Calculated properties

Crystal & Symmetry & Method & Volume [Å³/atom] & lab value \\
\hline
L10 AuCu & P4/mmm & EAM (force field) & 14.4 & volume 14.39 Å³/atom (diffraction) \\